At the PBEsol+DMFT level, RuFe2ZnC [P4/mmm] shows a max. long-lived d moment (PM state) of 1.383 μB, a largest instantaneous d-shell moment m_inst of 2.084 μB and an effective mass enhancement of 3.606. As measured, unstrained AgCd2GaS4 (Pmn21) has a volume of 23.30 Å³/atom (293 K, diffraction). According to r²SCAN, orthorhombic AgCd2GaS4 [Pmn2_1] (under uniaxial strain of -1.2% in the [001] direction) has an average volume per atom of 23.4 Å3/atom. According to DFT-LDA, rhombohedral MnSe [R-3m] has a highest spin moment of any atom of 4.373 μB. According to MACE-MPA-0 (machine-learned potential), tetragonal Ba2PrRuO6 [P4/mmm] (ordered P4/mmm structure with 67% unlike-atom pairs) has an energy difference ΔE with respect to the Fm-3m ordered configuration of 99.81 meV/atom. At the PBE0 level, SrPbHf2O6 [Imm2] shows a median energy of optical excitations of 9.251 eV. According to r2SCAN+D3(BJ), monoclinic TiMo3SSe7 [Pm] has an average volume per atom of 20.4 Å3/atom. According to rev-vdW-DF2, orthorhombic SnSi2O6 [C222] (biaxially strained by -1.2% in the (001) plane) has a theoretical minimum direct energy gap of 3.369 eV. At the SevenNet-0 (machine-learned potential) level, CoIn [Pm-3m] shows a bulk modulus B of 139 GPa. At the GGA-PBEsol level, tetragonal SiS2 [I-42d] shows a harmonic mean of the directional hole effective masses of 1.030 m0. At the MACE-MPA-0 (machine-learned potential) level, tetragonal Pd12CoSn3 [P4/mmm] shows a ΔE_f of -0.36 eV/atom. According to r2SCAN+rVV10, rhombohedral PtNi3S6 [R32] has an average volume per atom of 15.4 Å3/atom. At the HSE level, rhombohedral Ag2Zn3Al3 [R32] (remark: without LO-TO splitting) shows a top zone-centre optical mode of 354 1/cm. At the r2SCAN+D3(BJ) level, monoclinic C4O2Se4 [P2_1/c] shows a theoretical minimum direct energy gap of 2.732 eV. At the rVV10 level, rhombohedral BiInS3 [R3m] (remark: without LO-TO splitting) shows a top zone-centre optical mode of 265 1/cm. According to HSE, orthorhombic Sr3ZnO4 [Amm2] (constrained to the Ba3ZnO4 lattice) has a lowest photon energy hν with α ≥ 10 μm⁻¹ of 3.977 eV, a reflectance R at λ = 589 nm of 7.872 %, a RI at 589 nm of 1.780, a k at 589 nm of 0.000, a RI at 193 nm of 2.011 and a k at 193 nm of 0.502. According to GGA-PBEsol, tetragonal Ag2CdSiO4 [I-4] has a ΔE_f of -1.30 eV/atom.